Calculated properties

[GGA-PBEsol] W3Ag [#65]: average volume per atom = 15.9 Å^3/atom
[PET-OMat-S (machine-learned potential)] MgZnO2 [P4/mmm]: average volume per atom = 9.9 Å^3/atom
[GGA-PBE] Cd4Se3Te [#8]: average volume per atom = 31.4 Å^3/atom
[GGA-PBE] Hf2SnGeO8 [#6]: average volume per atom = 11.7 Å^3/atom
[GGA-PBE] rhombohedral GeTe: average volume per atom = 27.9 Å^3/atom [experimental value: GeTe (Fm-3m): volume 27.27 Å³/atom (diffraction)]
[GGA-PBEsol] PdSeS [Pca21]: average volume per atom = 19.9 Å^3/atom
[MACE-MPA-0 (machine-learned potential)] MgZn3S2Se2 [P3m1]: average volume per atom = 22.8 Å^3/atom
[SevenNet-l3i5 (machine-learned potential)] CoNiB2 [#11]: average volume per atom = 8.0 Å^3/atom
[MACE-MPA-0 (machine-learned potential)] In2CS [#156]: average volume per atom = 21.0 Å^3/atom
[r²SCAN+D4] Bi4O4TeSe [#65]: average volume per atom = 19.3 Å^3/atom
[MACE-MPA-0 (machine-learned potential)] Na6BiSbO8 [#3]: average volume per atom = 13.2 Å^3/atom
[SevenNet-l3i5+D3(BJ) (machine-learned potential)] Ca4Hf3SnO12 [#2]: average volume per atom = 12.7 Å^3/atom
[MACE-MPA-0 (machine-learned potential)] MgCd4Se5 [#119]: average volume per atom = 29.6 Å^3/atom
[GGA-PBEsol] InAlS3 [#9]: average volume per atom = 23.7 Å^3/atom
[MACE-MPA-0 (machine-learned potential)] Si4C2SnGe [#6]: average volume per atom = 16.8 Å^3/atom
[PET-OMat-S (machine-learned potential)] RuCo3Ni2 [#156]: average volume per atom = 11.5 Å^3/atom
[GGA-PBE] HfSnTi2O8 [#5]: average volume per atom = 11.0 Å^3/atom
[LDA] Mg2CdO3 [#164]: average volume per atom = 10.2 Å^3/atom
[GGA-PBE] Ba4SnPb3S8 [P1]: average volume per atom = 31.5 Å^3/atom
[PET-OMAD-S (machine-learned potential)] Ti2VMoN2 [#44]: average volume per atom = 11.6 Å^3/atom
[SevenNet-l3i5+D3(BJ) (machine-learned potential)] InGaO3 [#148]: average volume per atom = 11.4 Å^3/atom [experimental value: InGaO3 (P63/mmc): volume 11.42 Å³/atom (diffraction)]
[GFN1-xTB (tight binding)] cubic GaN: average volume per atom = 12.9 Å^3/atom [experimental value: GaN (P63mc): volume 11.52 Å³/atom (diffraction)]
[PW91] Na6O2BrCl [#225]: average volume per atom = 19.3 Å^3/atom
[GGA-PBEsol] W3Mo [P21/m]: average volume per atom = 15.6 Å^3/atom